First-principles data

Q: What does PW91 give for Ca3SbN in Pm-3m (-1% [110] uniaxial strain)?
A: The E_strained − E_unstrained is 0.916 meV per atom and the uniaxial stress (tension positive) is -1.200 GPa.

Q: What does PBE+D3(BJ) give for rock-salt LiCl in Fm-3m?
A: The Voigt–Reuss–Hill shear modulus is 26.72 GPa, the Hill-averaged Young's modulus is 65.43 GPa, the stiffness matrix element C11 is 73.14 GPa, the stiffness matrix element C12 is 22.75 GPa and the stiffness matrix element C44 is 27.79 GPa.
Experiment gives it a shear modulus of 19.26 GPa (rock salt, 295 K, Hill average of single-crystal constants, ultrasonic pulse), a Young's modulus of 47.97 GPa (NaCl structure, polycrystal, 298 K, Voigt-Reuss-Hill average of single-crystal constants, from single-crystal elastic constants), a C11 of 49.27 GPa (single crystal, 300 K), a C12 of 22.6 GPa (300 K) and a C44 of 24.6 GPa (rock-salt, single crystal, 298 K).

Q: What does MACE-MPA-0 (machine-learned potential) give for rhombohedral lanthanum orthochromite (+0.75% [0001] uniaxial strain)?
A: The cell volume per atom is 12 Å3/atom.
Experimentally, unstrained LaCrO3 (R-3c) has a volume of 11.79 Å³/atom (diffraction).

Q: What does r²SCAN give for Sn5Ge3 in Cm (+3% [010] uniaxial strain)?
A: The lattice constant a is 16.21 Å, the lattice constant b is 4.535 Å, the c lattice constant is 7.556 Å, the mass density is 5.455 g/cm³, the mean nearest-neighbour distance is 2.649 Å and the distance from tin to the closest atom in its first coordination shell is 2.650 Å.

Q: What does PBE give for Hf2SrBaO6 in Fm-3m?
A: The mass density is 7.758 g/cm³, the mean nearest-neighbour distance is 2.258 Å, the lattice constant a is 8.342 Å and the average Hf-site bond length (6 nearest neighbors) is 2.085 Å.

Q: What does LDA give for Li2SrNb2O7 in I4/mmm?
A: The electron effective mass is 0.40 m₀.

Task: estimate the PBEsol result for SnAg2CSiO7 in P21/m.
Answer: calculated energy band gap 1.6 eV

Task: estimate the PBEsol result for Ni6ZrSi6 in P6/mmm (+1.5% [0001] uniaxial strain, lateral dimensions fixed).
Answer: near-Fermi-level density of states (DOS, window half-width ≈ 0.4 eV) 0.588 states/eV per atom, E_strained − E_unstrained 3.817 meV per atom and uniaxial stress (tension positive) 6.563 GPa

Q: What does PW91 give for MnSb2FeO6 in R3?
A: The near-Fermi-level density of states (DOS, window half-width ≈ 0.2 eV) is 0.258 states/eV per atom, the spin polarization near E_F is -100 % and the maximum local spin moment is 3.814 μB.

Q: What does PBE give for Ni2YSi in P63/mmc?
A: The lattice constant a is 5.177 Å and the c lattice constant is 15.28 Å.

Task: estimate the PBE result for Zr2CaBaO6 in Cmmm.
Answer: frequency of the lowest Γ-point optical mode (negative values denote imaginary frequencies) -122.8 cm-1, orientationally averaged electronic relative permittivity ε_r,∞ 4.777 and isotropically averaged refractive index n(λ → ∞) 2.186

Q: What does Tersoff (force field) give for Si7C in Amm2 (under biaxial strain of -1.2% in the (001) plane)?
A: The cell volume per atom is 17 Å3/atom.

Q: What does HSE06@PBE give for lead hafnium oxide (PbHfO3) in R3m?
A: The calculated energy band gap is 4.1 eV.
When PbHfO3 (perovskite, Pbam) is measured, the band gap is 3.4 eV (optical measurement).

Q: What does PBE give for In4ISe2S in Cm?
A: The formation energy from the elements is -0.3 eV/atom.

Task: estimate the rev-vdW-DF2 result for CdI2-type iron dibromide in P-3m1.
Answer: mass density 4.917 g/cm³, mean nearest-neighbour distance 2.603 Å, lattice constant a 3.676 Å, c lattice constant 6.224 Å and average Fe-site bond length (6 nearest neighbors) 2.603 Å
Measurements on it find a density of 4.636 g/cm³ (C6) and a = 3.75, c = 6.18 Å (CdI2 type (C6)).

Task: estimate the WC result for hafnium(III) nitride (HfN) in Fm-3m (at the lattice parameters of NbN).
Answer: near-Fermi-level density of states (DOS, window half-width ≈ 0.2 eV) 0.273 states/eV per atom

Task: estimate the PBE result for SnSi7C8 in Pm.
Answer: formation energy from the elements -0.1 eV/atom

Q: What does PET-OMAD-S (machine-learned potential) give for MoNbTa2P4 in Pmm2?
A: The Voigt–Reuss–Hill shear modulus is 111.2 GPa, the Hill-averaged Young's modulus is 280.9 GPa, the isotropic Poisson ratio (VRH) is 0.262, the longitudinal sound speed in the polycrystalline material is 6.102 km/s, the transverse acoustic velocity v_T in polycrystalline form is 3.464 km/s and the Debye temperature from elastic constants is 463.9 K.

Task: estimate the PBEsol result for CuGaSe2 in I-42d (on the lattice of CuInSe2).
Answer: mean nearest-neighbour distance 2.491 Å and average Ga-site bond length (4 nearest neighbors) 2.524 Å

Task: estimate the PET-MAD-S 1.6 (machine-learned potential) result for HfMoN2 in P-3m1.
Answer: formation energy from the elements -1.0 eV/atom

Q: What does r²SCAN0 give for dolomite-type BaB2TiO6 in R-3?
A: The calculated E_g (direct) is 5.391 eV.

Q: What does PBEsol give for wurtzite gallium mononitride (under biaxial strain of +0.5% in the (0001) plane)?
A: The low-frequency dielectric constant is 11.
Experimentally, unstrained GaN (P63mc) has a static permittivity of 9 (300 K).

Task: estimate the r²SCAN result for ZnMgO2 in P3m1 (under biaxial strain of -2% in the (10-10) plane).
Answer: c lattice constant 14.36 Å, mass density 5.455 g/cm³, mean nearest-neighbour distance 2.078 Å, distance from zinc to the closest atom in its first coordination shell 2.096 Å, distance from Zn to its farthest first-shell neighbor 2.162 Å and ε_⊥ (normal to the (10-10) plane) 1.409 %

Q: What does MACE-MPA-0 (machine-learned potential) give for GaV6Si in Pm-3 (under biaxial strain of +3% in the (001) plane)?
A: The cell volume per atom is 14 Å3/atom.

Task: estimate the GW (G0W0@PBE) result for hafnium titanate (HfTiO4) in I-4m2 (under biaxial strain of +1.2% in the (001) plane).
Answer: calculated E_g (direct) 4.191 eV

Q: What does PBE give for zincblende boron monoarsenide (under biaxial strain of -0.8% in the (001) plane)?
A: The cell volume per atom is 14 Å3/atom.
In the lab, unstrained BAs (F-43m) shows a volume of 13.63 Å³/atom (diffraction).

Q: What does PBEsol give for Ga2InP3 in R3?
A: The mass density is 4.415 g/cm³, the mean nearest-neighbour distance is 2.382 Å, the lattice constant a is 6.817 Å, the c lattice constant is 19.47 Å and the average P-site bond length (4 nearest neighbors) is 2.420 Å.

Q: What does PBEsol+SOC give for Sn3SSe2 in P-3m1?
A: The near-Fermi-level density of states (DOS, window half-width ≈ 0.2 eV) is 0.433 states/eV per atom.

Task: estimate the GFN1-xTB (tight binding) result for AlGa3As3Sb in Cm.
Answer: cell volume per atom 25 Å3/atom

Task: estimate the r²SCAN result for Sr8K2Si3S5 in Fmm2 (0.5 GPa).
Answer: distance from Sr to its farthest first-shell neighbor 3.182 Å and relative volume variation -2.014 %

Q: What does HSE06@PBE give for MgAl2O4 spinel in Fd-3m?
A: The calculated E_g (direct) is 7.077 eV.

Q: What does PBE give for NiCo3Dy2Ge4 in P-4m2?
A: The cell volume per atom is 16 Å3/atom.